Calculated properties

r²SCAN predicts that VFeF₆ (R3̄, rhombohedral) (-2% biaxial strain parallel to (0001)) has a computed Eg of 0.32 eV.
r2SCAN+D3(BJ) gives lithium platinate (C2/m, monoclinic) (pressure: 10 GPa) a lowest zone-centre optic mode frequency (negative when imaginary) of 166.7 cm^-1, a mean high-frequency relative permittivity of 5.100 and a zero-frequency electronic refractive index (directional average) of 2.258.
HSE gives Nb₄B₂SnS (P6̄m2, hexagonal) a computed Eg of 0.00 eV.
r2SCAN+rVV10 gives hexagonal GST-147 (P3̄m1, trigonal) (uniaxially strained by +2.4% along [11̄00]) an a of 4.342 angstrom, a cell length c of 23.82 angstrom, a density of 6.296 g/cm^3, a mean nearest-neighbour distance of 3.010 angstrom, a distance from antimony to the closest atom in its first coordination shell of 2.996 angstrom and a maximum first-shell Sb–neighbour separation r_max of 3.185 angstrom. In experiments on unstrained GeSb4Te7 (P-3m1), a = 4.27, c = 23.84 Å (powder, X-ray diffraction). In experiments on unstrained GeSb4Te7 (trigonal, P-3m1), the density is 6.503 g/cm³ (calculated from lattice parameters).
GGA-PBEsol gives SrGe₂Te₃ (P3̄m1, trigonal) (remark: without LO-TO splitting) a top zone-centre optical mode of 163 cm^-1.
CHGNet 0.3.0 (machine-learned potential) predicts that FeSi (Pm-3m) (-2% biaxial strain in the (110) plane) has an energy difference ΔE with respect to the unstrained lattice of 5.833 meV atom⁻¹ and an average of the two in-plane principal stresses (tension taken as positive) of -4.156 GPa.
HSE06+D3(BJ) predicts that gallium(II) sulfide (R3̄m, rhombohedral) has a computed Eg of 2.42 eV. In the lab, GaS (3-layer polytype, R-3m) shows a band gap of 2.55 eV (film, room-temperature photoluminescence).
HSE gives HfMnAuRh (F4̄3m, cubic) a total magnetic moment per atom of 1.24 Bohr magnetons per atom.
GGA-PBEsol predicts that CuCNS (P6₃mc, hexagonal) ([0001]–[11̄00] shear strain: +5.4%) has a computed lowest direct band-gap energy E_dir of 2.269 eV. As measured, CuCNS (rhombohedral beta-CuCNS, R3m) has a smallest direct gap of 3.84 eV (film, UV-vis absorption).
r²SCAN gives FrRbK₂OCl₂ (I4mm, tetragonal) a lowest zone-centre optic mode frequency (negative when imaginary) of 33.59 cm^-1, a mean high-frequency relative permittivity of 2.591 and a zero-frequency electronic refractive index (directional average) of 1.610.
GGA-PBEsol predicts that Nb₂WC₂ (R3m, rhombohedral) has a bulk modulus B of 293 GPa.
HSE predicts that BaFeRhP2 (I-4m2) has a cell volume per atom of 18.6 A^3/atom.
r2SCAN+D3(BJ) gives SrKTlO₂ (C2/m, monoclinic) a hole effective mass (harmonic mean over directions) of 1.682 m0, a Hill shear modulus of 23.13 GPa, a Hill-averaged Young's modulus of 58.19 GPa, a maximum zone-centre phonon frequency ω_max of the modelled cell of 449.5 cm^-1, an energy relative to the composition-weighted average of SrTl₂O₂ and SrK₂O₂ in their R3̄m forms of -158.5 meV atom⁻¹ and a ν_VRH of 0.258.
GGA-PBEsol predicts that Ba₂BiNbO₆ (C2/m, monoclinic) has a total (electronic + ionic) dielectric constant of 120.4.
mBEEF gives HfTiTa6Si4 (Amm2) a cell volume per atom of 15.8 A^3/atom.
optPBE-vdW predicts that MgTiCu₄ (F4̄3m, cubic) has a ν_VRH of 0.299, a longitudinal sound velocity vl (polycrystalline) of 5.315 km s⁻¹, a vt (polycrystal) of 2.847 km s⁻¹ and a Debye characteristic temperature from elastic data of 391.6 K.
GGA-PBEsol predicts that Hf₂RhAu₃ (P4mm, tetragonal) has an E_f of -0.70 eV per atom.
r²SCAN gives SrRuTeO₆ (P312, trigonal) a cell volume per atom of 14.2 A^3/atom.
GGA-PBEsol gives CuAu7Ag2 (C2) an E_f of -0.03 eV per atom.
PET-MAD-S 1.6 (machine-learned potential) predicts that ordered Sr₂SBr₀.₅Cl₁.₅ (Cm, monoclinic) has a bulk modulus B of 20 GPa.
DFT-LDA gives MgZrIrIn (F4̄3m, cubic) (uniaxially strained by +1.5% along [110]) a cell volume per atom of 17.3 A^3/atom.
GW (G0W0@r2SCAN) gives ordered MgS₀.₂Se₀.₈ (I4/mmm, tetragonal) (+0.75% biaxial strain parallel to (001)) a computed Eg of 3.30 eV.
r²SCAN gives SiGeN₂O (P1, triclinic) a computed Eg of 4.12 eV.
r²SCAN gives barium telluride (P6₃/mmc, hexagonal) (pressure: 1.5 GPa) (remark: without LO-TO splitting) a top zone-centre optical mode of 127 cm^-1.